Calculated properties

Compound  Space group  Case  Method  Remark  Result  observed
GeSi7C8  R3m  +1.6% biaxial strain in the (0001) plane  PBE  -  mean electron effective mass 0.44 m_e  -
NiCo3Si8  No. 12  biaxial ε∥ = -1.5%, (100) plane  r²SCAN  -  density of states within about 0.4 eV of the Fermi level 0.244 states/eV per atom; energy relative to the unstrained cell 6.965 meV/atom; mean in-plane stress, positive in tension -5.763 GPa  -
CoW3Si8  No. 71  -  PET-OMat-S (machine-learned potential)  -  volume 13 Å³/atom  -
rock-salt ZrN  Fm-3m  -  r²SCAN  -  density of states at the Fermi level 0.325 states/eV per atom; mean Fermi velocity 10.52 10⁵ m/s  -
trigonal Te  P3121  -1% biaxial strain in the (0001) plane  PET-OMat-S (machine-learned potential)  -  volume 35 Å³/atom  unstrained Te (P3221): volume = 33.77 Å³/atom (diffraction)
BiInCuAu2  No. 156  -  r²SCAN  doubtful  lattice constant c 5.865 Å  -
D023 hafnium trialuminide  -  +2% [001] uniaxial strain, lateral dimensions fixed  PBEsol  -  mean distance to the nearest neighbour 2.805 Å; shortest distance from Hf to its first shell of neighbours 2.806 Å; longest distance from Hf to its first shell of neighbours 3.010 Å  -
LaCu4Al8  I4/mmm  -  PBE  -  volume 16 Å³/atom  -
AlTlAs2  No. 123  -  revPBE  -  density of states within about 0.2 eV of the Fermi level 0.412 states/eV per atom  -
CuPt-ordered InP0.5As0.5  -  uniaxial strain ε = +0.5% along [0001]  r²SCAN  without LO-TO splitting  highest zone-center phonon frequency 302 cm-1  -
W2SeTe3  -  sheet  PET-MAD-S 1.6 (machine-learned potential)  -  formation energy -0.2 eV/atom  -
Cd2AsI  P-6m2  -  LDA  -  density of states within about 0.2 eV of the Fermi level 0.253 states/eV per atom; mean Fermi velocity 5.349 10⁵ m/s  -
MnCrSnO4  No. 19  -  PBE+U  -  volume 14 Å³/atom  -
TiHf2O6  No. 164  at 20 gigapascals  PBE0  -  theoretical band gap 4.4 eV  -
AlTaO4  Cmmm  at 9 GPa  LDA  -  lowest optical phonon at the zone centre (negative if imaginary) 114.9 cm⁻¹  -
NbTaAg2O6  No. 123  -  PBE  -  volume 13 Å³/atom  -
CaMgOS  R3m  -  GW (G0W0 from PBEsol)  -  theoretical band gap 3.8 eV  -
strontium bromoiodide  No. 129  at 0.5 gigapascals  PBE+D3  -  volume 38 Å³/atom  -
Al8WTa2Ti  No. 44  -  PET-OMAD-S (machine-learned potential)  without LO-TO splitting  highest zone-center phonon frequency 359 cm-1  -
NiFeO2  No. 166  -  r²SCAN  -  net magnetic moment 1.5 μB/atom  -
ordered Hf0.75Zr0.25O2  No. 38  -  PBE  -  mean electron effective mass 0.87 m_e  -
FeCo  No. 164  -  PBEsol  doubtful  lattice constant a 2.445 Å; lattice constant c 15.70 Å; density 9.380 g/cm³; mean distance to the nearest neighbour 2.396 Å  FeCo (phase not stated): density = 8031 kg/m³, or 8.031 g/cm³
diantimony trisulfide  -  two-dimensional crystal  r²SCAN+rVV10  -  ionization energy 6.1 eV  -
Pb4SSeTe2  No. 5  -  AM05  doubtful: it includes the strain energy of another functional's geometry  energy relative to the Pmm2 order 6.808 meV/atom  -
Cd3Zn3STe5  Cm  -1.5% biaxial strain in the (001) plane  GLLB-SC  -  hole mass (harmonic mean over directions) 0.258 m_e  -
Cu2ZnO4  I41/a  -  r²SCAN  -  theoretical smallest direct gap 0.595 eV  -
VTi3S5Se3  No. 156  -  PBE+D3(BJ)  -  net magnetic moment 0.1 μB/atom  -
10H-carborundum  No. 156  +3.6% equibiaxial strain in (0001), other strain components zero  MEAM (force field)  -  energy relative to the unstrained cell 48.78 meV/atom; mean in-plane stress, positive in tension 19.50 GPa  -
NiSi2  Fm-3m  -  PBEsol  -  density 4.877 g/cm³; mean distance to the nearest neighbour 2.333 Å; lattice constant a 5.388 Å; mean distance from the Ni site to its 8 nearest neighbours 2.333 Å  density = 4.89 g/cm³ (cubic), a = 5.39 Å (fluorite)
platinous sulfide  No. 131  biaxial ε∥ = +1%, (001) plane  PBEsol  -  volume 19 Å³/atom  unstrained PtS (P42/mmc): volume = 18.36 Å³/atom (diffraction)
MoWNbSi6  No. 42  biaxial ε∥ = +2.4%, (001) plane  r²SCAN  doubtful  energy relative to the unstrained cell 24.97 meV/atom  -
ordered WS1.5Se0.5  No. 156  uniaxial strain ε = +1% along [11-20]  PBE+D3(BJ)  doubtful  mean electron effective mass 0.51 m_e  -